DFT results

As measured, MgGeO3 (C2/c) has a volume of 10.88 Å³/atom (293 K, diffraction). rigid-ion Morse (force field) predicts that rhombohedral MgGeO3 (R32) has an average volume per atom of 9.8 Å³ per atom.
r²SCAN predicts that tetragonal CuPS3 (P42/mnm) (at 2 GPa) has an average volume per atom of 19.7 Å³ per atom.
r²SCAN gives monoclinic ordered Cd0.5Hg0.5S0.75Se0.25 (Pm) (-2.25% biaxial strain in the (010) plane) an average volume per atom of 26.1 Å³ per atom.
Measurements on C20H14F4O4 (P-1) at ambient pressure find a volume of 10.56 Å³/atom (203 K, diffraction). HSE06+D3(BJ) predicts that triclinic C20H14F4O4 (P-1) (at 2 GPa) has an average volume per atom of 8.9 Å³ per atom.
Experiment gives unstrained TaC (Fm-3m) a volume of 11.04 Å³/atom (diffraction). r²SCAN predicts that rock-salt TaC (+1.6% uniaxial strain along [110]) has an average volume per atom of 11.2 Å³ per atom.
r²SCAN predicts that tetragonal tungsten bronze K0.6Li0.4NbO3 (P4/mbm) (+3% biaxial strain in the (110) plane) has an average volume per atom of 13.3 Å³ per atom.
As measured, LiO2 (Fm-3m) has a volume of 8.59 Å³/atom (diffraction). LDA gives cubic LiO2 (Fm-3m) an average volume per atom of 7.5 Å³ per atom.
optPBE-vdW gives hexagonal TiNiGe (P-62m) an average volume per atom of 14.1 Å³ per atom.
LDA gives rhombohedral TiHfCN (R3m) an average volume per atom of 10.5 Å³ per atom.
Measurements on unstrained Bi2Se2Te (R-3m) find a volume of 29.43 Å³/atom (diffraction). HSE06+D3 gives Bi2Se2Te (R3m) (+2% biaxial strain in the (0001) plane) an average volume per atom of 31.3 Å³ per atom.
CHGNet 0.3.0 (machine-learned potential) predicts that hexagonal Hf6FeGa2 (P-62m) (at 8 GPa) has an average volume per atom of 18.0 Å³ per atom.
In the lab, C28H22O2S4 (P21/c) at ambient pressure shows a volume of 10.96 Å³/atom (173 K, diffraction). r2SCAN+D3(BJ)-ATM predicts that C28H22O2S4 (P21/c) (at 1 GPa) has an average volume per atom of 9.9 Å³ per atom.
PET-MAD-S 1.6 (machine-learned potential) predicts that Al3Te2Se2 (C2/m) has an average volume per atom of 23.6 Å³ per atom.
r2SCAN+rVV10 predicts that GeAs2Te4 (R-3m) (R-3m order with 40% unlike pairs) has an average volume per atom of 27.7 Å³ per atom.
r2SCAN+D3(BJ) gives Ti2Pt3S3Se7 (P3m1) an average volume per atom of 20.9 Å³ per atom.
When KCNS (Pbcm) is measured, the volume is 20.93 Å³/atom (diffraction). LDA gives orthorhombic KCNS an average volume per atom of 18.6 Å³ per atom.
PBEsol gives trigonal Ta2TiSiC4 (P3m1) (+2% biaxial strain in the (10-10) plane) an average volume per atom of 12.9 Å³ per atom.
HSE06 predicts that MgCd3S3Se (Pmm2) has an average volume per atom of 20.4 Å³ per atom.
When unstrained C6I6 (P21/c) is measured, the volume is 25.07 Å³/atom (100 K, diffraction). rVV10 predicts that C6I6 (P21/c) (-2.25% biaxial strain in the (001) plane) has an average volume per atom of 24.2 Å³ per atom.
LDA gives monoclinic ordered IrNiGe1.5Si0.5 (Pm) an average volume per atom of 13.9 Å³ per atom.
MACE-MPA-0 (machine-learned potential) gives YAuAg (I4mm) an average volume per atom of 21.5 Å³ per atom.
r²SCAN gives Ga5As2Sb3 (I-4m2) an average volume per atom of 26.3 Å³ per atom.
In experiments on Cu2ZnSnS4 (I-4), the volume is 20.02 Å³/atom (293 K, diffraction). r²SCAN predicts that orthorhombic Cu2ZnSnS4 (Fmm2) has an average volume per atom of 19.8 Å³ per atom.
AM05 predicts that ScV2B6 (P63/mmc) has an average volume per atom of 8.3 Å³ per atom.